Task: estimate the DFT-r2SCAN result for trigonal Ru$_3$P$_2$ (P$\bar{3}$m1).
Answer: calculated band gap 0.00 eV

Task: estimate the r²SCAN+rVV10 result for BeZnSi2As4 (I-4).
Answer: calculated band gap 1.37 eV

Task: estimate the an optimally tuned hybrid with spin-orbit coupling result for cubic boron arsenide.
Answer: calculated band gap 1.87 eV
In the lab, it shows a band gap of 1.82 eV (cubic (zinc blende), single crystal, 300 K, UV-visible absorption).

Q: What does r²SCANh give for tetragonal CuBe$_7$Sn$_8$As$_{16}$ (I$\bar{4}$)?
A: The calculated band gap is 0.00 eV.

Task: estimate the DFT-r2SCAN result for hexagonal Cu$_{72}$AgSi$_{23}$ (P$\bar{6}$m2).
Answer: calculated band gap 0.00 eV

Task: estimate the DFT-HSE06 result for orthorhombic Al$_5$Sb$_3$Te$_3$ (P222$_1$).
Answer: calculated band gap 1.63 eV

Task: estimate the G0W0 with spin-orbit coupling result for triclinic AgZn$_3$GaS$_5$ (P1).
Answer: calculated band gap 3.06 eV

Q: What does DFT-r2SCAN give for tetragonal ZnGa$_2$GeN$_4$ (I$\bar{4}$2m)?
A: The calculated band gap is 2.04 eV.
Experiment gives ZnGa2GeN4 (alloy, P63mc) a band gap of 3.02 eV.

Task: estimate the DFT-HSE06 result for orthorhombic Ta$_2$Ni$_3$S$_8$ (Pbam).
Answer: calculated band gap 1.09 eV

Q: What does DFT-HSE06 give for Li2W2O7 (P-1)?
A: The calculated band gap is 5.23 eV.
Experimentally, it has an optical gap of 4.03 eV (powder, absorption onset in UV-Vis diffuse reflectance).

Q: What does DFT-HSE06 give for SmTiO3Cl (C2/m) (remark: 4f levels left out)?
A: The calculated band gap is 5.00 eV.

Q: What does TASK give for monoclinic InGa$_2$P$_3$ (Cc)?
A: The calculated band gap is 2.41 eV.

Task: estimate the DD-r²SCANH with spin-orbit coupling result for triclinic La$_2$Si$_3$O$_9$ (P$\bar{1}$).
Answer: calculated band gap 8.11 eV

Task: estimate the HSEsol result for tetragonal Cu$_2$GaBO$_4$ (I$\bar{4}$).
Answer: calculated band gap 1.62 eV

Task: estimate the an optimally tuned hybrid result for orthorhombic LiVN$_2$ (Pna2$_1$).
Answer: calculated band gap 2.05 eV

Task: estimate the HSE06+D3 result for Cs3BP2 (C2/c).
Answer: calculated band gap 2.54 eV

Task: estimate the r²SCAN+U result for triclinic NbWO$_5$ (P$\bar{1}$).
Answer: calculated band gap 1.00 eV

Q: What does DFT-r2SCAN give for Ca3N2 (Ia-3) (no spin)?
A: The calculated band gap is 1.54 eV.
Experimentally, Ca3N2 (α, anti-bixbyite, Ia-3) has a band gap of 1.55 eV.

Task: estimate the DFT-HSE06 result for monoclinic potassium bichromate (C2/c).
Answer: calculated band gap 4.23 eV

Task: estimate the DFT-r2SCAN result for trigonal Y$_6$ZnGe$_2$S$_{14}$ (P3).
Answer: calculated band gap 2.43 eV

Q: What does DFT-r2SCAN give for rhombohedral Sm$_2$Fe$_4$Co$_{13}$ (R3m) (remark: 4f levels left out)?
A: The calculated band gap is 0.00 eV.

Q: What does DD-RSH-CAM with spin-orbit coupling give for alpha-strontium aluminate?
A: The calculated band gap is 8.29 eV.
When it is measured, the band gap is 6.5 eV.

Task: estimate the DFT-HSE06 result for rutile-type zirconium dioxide (P4$_2$/mnm).
Answer: calculated band gap 5.25 eV
In experiments on ZrO2 (phase not stated), the band gap is 5.6 eV (nominal reported gap).

Q: What does DFT-HSE06 give for chalcopyrite CuGaTe2 (I-42d)?
A: The calculated band gap is 1.38 eV.
Experimentally, it has a band gap of 1.24 eV (chalcopyrite).